{"compound": "CsRbPdSe2", "space_group": "Imm2", "method": "r²SCAN", "ΔH_f [eV atom⁻¹]": -1.05}
{"compound": "tetragonal ordered Sc0.625Al0.375N", "space_group": "P-4", "system": "P_N center (next to 2 Al and 2 Sc), 1/16 substitution", "method": "HSE", "calculated largest gap near E_F [eV]": 2.965, "calculated energy gap between occupied and unoccupied states [eV]": 2.965}
{"compound": "Ga3AlP3Sb", "space_group": "P3m1", "method": "HSEsol", "calculated energy gap between occupied and unoccupied states [eV]": 0.046}
{"compound": "AuSn2", "space_group": "C2/c", "method": "HSE", "average DOS within approximately ±0.4 eV of the Fermi level [states/eV per atom]": 0.372}
{"compound": "tetragonal zinc gallium selenide (ZnGa2Se4)", "space_group": "P-42m", "method": "GW (G₀W₀@r2SCAN)", "calculated largest gap near E_F [eV]": 2.239, "calculated energy gap between occupied and unoccupied states [eV]": 2.239, "observed": "ZnGa2Se4 (defective stannite, I-42m): band gap 2.44 eV (single crystal, 0 K, temperature-dependent optical absorption)"}
{"compound": "triclinic ordered Si3.5Ge1.5C2", "space_group": "P1", "system": "P_C center (site 1 of 4), 1/8 substitution", "method": "DFT-LDA", "average DOS within approximately ±0.4 eV of the Fermi level [states/eV per atom]": 0.187}
{"compound": "tetragonal Cr5MnSi2", "space_group": "P-4m2", "method": "SG4", "average DOS within approximately ±0.4 eV of the Fermi level [states/eV per atom]": 0.780}
{"compound": "rhombohedral Zr3N", "space_group": "R-3c", "method": "HSE", "average DOS within approximately ±0.4 eV of the Fermi level [states/eV per atom]": 0.576}
{"compound": "rhombohedral KScSe2", "space_group": "R3m", "system": "(11-20) surface plane, t_film = 5.9 Å", "method": "r²SCAN", "calculated smallest valence-to-conduction band gap at the same k-point [eV]": 1.614}
{"compound": "MgZrRhCu", "space_group": "F-43m", "system": "neutral Mg vacancy, 32-atom cell, from the pure elements", "method": "GGA-PBEsol", "E_form [eV]": 2.53}
{"compound": "tetragonal Mg14GaSn", "space_group": "P4/mmm", "system": "neutral Ga_Mg center (site 4 of 5), 32-atom simulation cell, with respect to the elemental phases", "method": "r²SCAN", "E_form [eV]": -0.12}
{"compound": "tetragonal Ti2TaMn", "space_group": "P4/mmm", "method": "MACE-MPA-0 (machine-learned potential)", "elastic modulus C44 [GPa]": 57.69, "Poisson's ratio (Voigt–Reuss–Hill average)": 0.408, "longitudinal wave velocity of the polycrystalline aggregate [km/s]": 4.971, "v_t (polycrystal) [km/s]": 1.956, "elastic Debye temperature θ_D [K]": 266.0}
{"compound": "tetragonal copper(I) tetraiodomercurate(II) (Cu2HgI4)", "space_group": "P-42m", "system": "neutral V_I center, 28-atom simulation cell, with respect to the elemental phases", "method": "MACE-MPA-0 (machine-learned potential)", "E_form [eV]": 1.22}
{"compound": "AgCuAl3", "space_group": "I4mm", "system": "neutral Ag vacancy, 45-atom cell", "method": "r²SCAN", "remark": "doubtful", "average DOS within approximately ±0.4 eV of the Fermi level [states/eV per atom]": 0.328}
{"compound": "orthorhombic Nb5WC2N4", "space_group": "Imm2", "system": "Ti_Nb center (site 1 of 3), 1/10 substitution", "method": "PET-MAD-S 1.6 (machine-learned potential)", "substitutional energy [eV]": -0.87}
{"compound": "hcp hafnium", "space_group": "P63/mmc", "system": "(0001) surface plane, t_film = 10.0 Å", "method": "rSCAN", "remark": "doubtful: it includes the strain energy of another functional's geometry", "specific surface energy [J/m2]": 1.88}
{"compound": "tetragonal Cs2SnBr4I2", "space_group": "I4/mmm", "method": "r²SCAN", "m_e* [m_0]": 0.36}
{"compound": "rhombohedral Cu2Cr3SbSe8", "space_group": "R-3m", "method": "GGA-PBEsol", "unit-cell edge length a [Å]": 7.275, "lattice parameter c [Å]": 18.56}
{"compound": "wurtzite ZnSe", "space_group": "P63mc", "system": "Sn substituting for Zn, 1 in 18", "method": "HSE", "calculated largest gap near E_F [eV]": 1.234, "calculated energy gap between occupied and unoccupied states [eV]": 1.234, "observed": "undoped ZnSe (wurtzite, P63mc): band gap 2.83 eV"}
{"compound": "hexagonal TiNiSi", "space_group": "P-62m", "method": "BEEF-vdW", "average DOS within approximately ±0.4 eV of the Fermi level [states/eV per atom]": 0.694}
{"compound": "cubic Ta2WMn", "space_group": "Fm-3m", "system": "(110) surface plane, t_film = 11.1 Å", "method": "HISS", "remark": "doubtful", "work function Φ [eV]": 4.84}
{"compound": "orthorhombic BaMgS2", "space_group": "Pnma", "system": "(100) surface plane, t_film = 7.1 Å", "method": "HISS+SOC", "CBM depth below vacuum [eV]": 3.13}
{"compound": "trigonal TiSi3C4", "space_group": "P3m1", "method": "DFT-LDA", "remark": "doubtful: it includes the strain energy of another functional's geometry", "ΔH_f [eV atom⁻¹]": -0.20}
{"compound": "tetragonal Sr4CaCdAl14", "space_group": "I-42m", "method": "OFR2", "average DOS within approximately ±0.4 eV of the Fermi level [states/eV per atom]": 0.335}
{"compound": "AcScO3", "space_group": "Imma", "system": "neutral O vacancy (4-fold site), 30-atom cell, from the pure elements", "method": "TM", "remark": "doubtful: it includes the strain energy of another functional's geometry", "E_form [eV]": 6.53}
{"compound": "Sn3CuO4", "system": "As_O center (next to 1 Cu) in a sheet, 6.25% As-doped", "method": "GGA-PBEsol", "average DOS within approximately ±0.4 eV of the Fermi level [states/eV per atom]": 0.248}
{"compound": "CaMn2Bi2", "space_group": "P-3m1", "system": "neutral Bi vacancy, 30-atom cell", "method": "r²SCAN", "total spin magnetic moment of the cell [μB]": 1, "maximum local spin moment [μB]": 4.550}
{"compound": "monoclinic Nb2V2C3", "space_group": "C2/m", "system": "(001) surface plane, t_film = 5.0 Å", "method": "GGA-PBEsol", "average DOS within approximately ±0.2 eV of the Fermi level [states/eV per atom]": 0.755}
{"compound": "Sn2Si4C5Ge", "space_group": "P2", "system": "neutral C-on-Ge antisite, 48-atom cell, from the pure elements", "method": "MACE-MPA-0+D3(BJ) (machine-learned potential)", "E_form [eV]": -0.92}
{"compound": "triclinic Hf2TiPd4As4", "space_group": "P1", "system": "neutral Hf_As center (next to 2 Hf, 4 Pd and 2 Ti), 33-atom simulation cell, with respect to the elemental phases", "method": "HSE", "remark": "doubtful: it includes the strain energy of another functional's geometry", "E_form [eV]": 1.13}
{"compound": "orthorhombic SrMgGa", "space_group": "Pnma", "method": "r²SCAN", "ΔH_f [eV atom⁻¹]": -0.36}
{"compound": "Nb3ReSe8", "system": "Bi substituting for Nb (site 3 of 3) in a sheet, 1 in 9", "method": "HSEsol", "total spin magnetic moment of the cell [μB]": 1.998, "maximum local spin moment [μB]": 0.460}